DFT results

GGA-PBEsol gives Zn substituting for Ni in NiAl2O4 (space group I41/amd) (1 in 4) a cell length a of 5.708 Å, a cell parameter along the c axis of 8.079 Å, an avg. dopant–NN distance (4 neighbors) of 1.945 Å and a relative change in volume per atom of 0.224 %. r²SCAN predicts that a Ni(Cu) center in CaCuSn (space group P4/nmm) (1 in 8) has a cell length a of 4.486 Å, a cell parameter along the c axis of 6.890 Å, an avg. dopant–NN distance (4 neighbors) of 2.602 Å and a relative change in volume per atom of -0.424 %. r²SCAN gives Sr₂Au₃Bi (space group Fmmm) a cell length a of 8.230 Å, a unit cell dimension b of 9.703 Å and a cell parameter along the c axis of 16.71 Å. r²SCAN gives CaLaRh₄In₂ (space group P6̄m2) a cell length a of 4.550 Å and a cell parameter along the c axis of 9.108 Å. HSE gives NaLi2MoF6 (space group R-3) a cell length a of 5.318 Å and a cell parameter along the c axis of 14.91 Å. r²SCAN gives AgHg2InS4 (space group Cm) a cell length a of 15.21 Å, a unit cell dimension b of 4.147 Å, a cell parameter along the c axis of 7.210 Å, a theoretical density of 6.155 g/cc, an avg. NN distance rNN of 2.494 Å and a lattice angle β of the conventional cell of 116.9 deg. r²SCAN gives a Sc(Ca) center in Sr₃Ca₃SnS₈ (space group R3̄m) (1 in 6) a cell length a of 8.098 Å, a cell parameter along the c axis of 20.40 Å, an avg. dopant–NN distance (6 neighbors) of 2.686 Å and a relative change in volume per atom of -2.009 %. r²SCAN predicts that cubic HfV₂O₇ (space group Pa3̄) has a cell length a of 8.873 Å. Measurements on it find a = 8.753 Å (diffraction). r²SCAN predicts that a Ga(Fe) center in SrFe₂OS₂ (space group Pmmn) (25% Ga) (remark: not the ground state) has a cell length a of 3.805 Å, a unit cell dimension b of 9.260 Å, a cell parameter along the c axis of 6.432 Å, an average distance from the dopant atom to the nearest neighboring atom of 1.832 Å and a relative change in volume per atom of -0.202 %. r²SCAN gives ordered Sc₀.₁₂₅In₀.₃₇₅Al₀.₅N (space group P3m1) a cell length a of 3.313 Å and a cell parameter along the c axis of 21.56 Å. r²SCAN predicts that Pt substituting for Cu in MgCu2SiS4 (space group Pmn21) (25% Pt) has a cell length a of 7.432 Å, a unit cell dimension b of 6.586 Å, a cell parameter along the c axis of 6.159 Å, an avg. dopant–NN distance (4 neighbors) of 2.475 Å and a relative change in volume per atom of 0.964 %. HSE06+D3 gives SiSSe (space group P2₁/c) a cell length a of 6.787 Å, a unit cell dimension b of 7.826 Å, a cell parameter along the c axis of 6.188 Å, a theoretical density of 2.944 g/cc, an avg. NN distance rNN of 2.175 Å and a lattice angle β of the conventional cell of 107.2 deg. As measured, SiSSe (phase not stated) has a density of 2.63 g/cm³ (orthorhombic, shock-synthesised).